First-principles data

| Compound | Symmetry | System | observed | Method | Remark | Result |
|---|---|---|---|---|---|---|
| monoclinic Zn3P2O8 | C2/c | - | - | PBE | - | electron effective mass 0.44 m0 |
| chalcopyrite MgSiP2 | - | - | - | RPBE | - | electron effective mass 0.36 m0 |
| Ca2OF2 | Cmmm | at 1.5 GPa | - | LDA | - | electron effective mass 0.62 m0 |
| orthorhombic VTa3O10 | Amm2 | - | - | r²SCAN | doubtful | electron effective mass 1.51 m0 |
| cubic CeP | Fm-3m | - | volume 25.63 Å³/atom (diffraction) | SevenNet-l3i5 (machine-learned potential) | - | volume 24.4 A^3/atom |
| monoclinic ordered ZnS0.5Se0.5 | Cm | - | - | PBEsol | - | static dielectric constant ε0 9.7 |
| rhombohedral NiCrTi2O6 | R3 | - | - | PBE+U | - | E_f -2.72 eV per atom |
| tetragonal PbYPTe | P4/mmm | - | - | vdW-DF-cx | - | E_f -0.78 eV per atom |